First-principles data

CaCl2 (Fm-3m), (111) surface, 3.8 Å film
functional: HSE06@PBE
calculated smallest direct gap: 6.498 eV
experimental value: bulk CaCl2 (Pnnm): band gap = 10.5 eV (single crystal, XPS and quantum yield)

SnPb₂O₃ (P2₁/m, monoclinic), ultrathin sheet, layer count 2
functional: HSE06@PBE
calculated smallest direct gap: 2.646 eV

LuTaO4 (Pc), (010) surface, 15.1 Å film
functional: DFT-HSE06
calculated smallest direct gap: 5.450 eV

Al₃BAs₄ (112̄0) surface (R3m, rhombohedral), 7.7 Å thick
functional: DFT-HSE06
calculated smallest direct gap: 1.708 eV

Al₂GaN₃ (112̄0) surface (P3̄m1, trigonal), 8.7 Å thick
functional: DFT-PBEsol
calculated smallest direct gap: 0.555 eV
experimental value: Al2GaN3 (alloy, P63mc): band gap = 4.87 eV (film, optical transmittance and reflectance)

InGaAlP3 (P3m1), (11-20) surface, 7.9 Å film
functional: DFT (LDA)
calculated smallest direct gap: 1.488 eV

cubic cadmium fluoride
functional: revTPSS
calculated smallest direct gap: 3.675 eV
experimental value: smallest direct gap = 8.4 eV

AlIn₂PAs₂ (Cm, monoclinic)
functional: HSE06@PBE
calculated smallest direct gap: 1.096 eV

BiSb₃Te₆ (Cm, monoclinic), ultrathin sheet, layer count 2
functional: PBE+D3(BJ)
calculated smallest direct gap: 0.448 eV
experimental value: bulk BiSb3Te6 (alloy, R-3m): band gap = 0.17 eV (FTIR absorption edge)

rock salt scandium nitride (Fm3̄m, cubic)
functional: PBE0
calculated smallest direct gap: 2.704 eV
experimental value: smallest direct gap = 2.1 eV (rock-salt)

HZO (HfZrO₄) (P2₁/c, monoclinic)
functional: DFT-PBEsol
calculated smallest direct gap: 3.703 eV

cubic boron antimonide (110) surface, 3.7 Å thick
functional: r²SCAN+rVV10
calculated smallest direct gap: 1.897 eV

α-GeTe (R3m), (11-20) surface, 4.2 Å film
functional: DFT-PBEsol
calculated smallest direct gap: 0.712 eV

AlZnScO₄ (112̄0) surface (R3m, rhombohedral), 8.0 Å thick
functional: DFT-PBEsol
calculated smallest direct gap: 3.145 eV

Sb₄SeTe₅ (C2/m, monoclinic), ultrathin sheet, thickness 1 layer
functional: HSE06@PBE
calculated smallest direct gap: 1.219 eV

Si₂GeN₄ (010) surface (P2₁/m, monoclinic), 6.0 Å thick
functional: DFT-PBEsol
calculated smallest direct gap: 1.515 eV

CuPt-type GaInAs₂ (112̄0) surface, 4.2 Å thick
functional: HSEsol
calculated smallest direct gap: 2.341 eV
experimental value: bulk Ga0.5In0.5As (alloy, F-43m): band gap = 0.75 eV

In2O3 (C2/m)
functional: DFT-r2SCAN
calculated smallest direct gap: 1.570 eV
experimental value: In2O3 (bixbyite, Ia-3): band gap = 2.9 eV (direct)

SnPbSTe (R3m, rhombohedral)
functional: HSE06@PBE
calculated smallest direct gap: 0.569 eV

zinc-blende AlAs (F-43m), (110) surface, 8.1 Å film
functional: HSEsol
calculated smallest direct gap: 2.302 eV
experimental value: bulk AlAs (zinc blende, F-43m): smallest direct gap = 2.9 eV (photoresponse of surface barrier contact)

GaIn₂As₃ (P3m1, trigonal)
functional: DFT-HSE06
calculated smallest direct gap: 0.182 eV

Ga2TeSe (P-3m1), sheet, 1 layer
functional: PBEsol+D3
calculated smallest direct gap: 1.288 eV
experimental value: GaTe0.5Se0.5 (alloy, monoclinic, C2/m): band gap = 1.8 eV (nanostructure, photoluminescence)

InGaAsSb (R3m), (11-20) surface, 8.8 Å film
functional: DFT-PBE
calculated smallest direct gap: 0.713 eV

tungsten disulfide (WS₂) (P6₃/mmc, hexagonal), ultrathin sheet, layer count 2
functional: vdW-DF
calculated smallest direct gap: 1.687 eV
experimental value: bulk WS2 (P63/mmc): smallest direct gap = 2.0 eV (300 K, A exciton transition energy, exciton binding not added)

InBAlAs₃ (100) surface (Imm2, orthorhombic), 3.8 Å thick
functional: revPBE+D3(BJ)
calculated smallest direct gap: 0.611 eV

cotunnite (lead chloride), (100) slab, 15.1 Å thick
functional: WC
calculated smallest direct gap: 2.906 eV
experimental value: bulk PbCl2 (orthorhombic, Pnma): band gap = 4.88 eV (298 K)

ZrSn2S3Se3 (Cm), sheet, 1 layer
functional: PBE0@PBE
calculated smallest direct gap: 2.378 eV

ZnCdO₂ (112̄0) surface (P3m1, trigonal), 10.1 Å thick
functional: PBEsol0
calculated smallest direct gap: 2.706 eV

SnSiO4 (P-421m), (100) surface, 9.1 Å film
functional: SCAN
calculated smallest direct gap: 2.294 eV

ZnMgO₂ (101̄0) surface (R3̄m, rhombohedral), 4.3 Å thick
functional: PBEsol+D3
calculated smallest direct gap: 1.080 eV
experimental value: ZnMgO2 (alloy, P63mc): band gap = 4.5 eV (film)

AlGaAs₂ (110) surface (Pmn2₁, orthorhombic), 10.8 Å thick
functional: HSE06@PBE
calculated smallest direct gap: 1.551 eV

MgCaH₄ (001) surface (P2₁/m, monoclinic), 12.0 Å thick
functional: HSE06@PBE
calculated smallest direct gap: 4.540 eV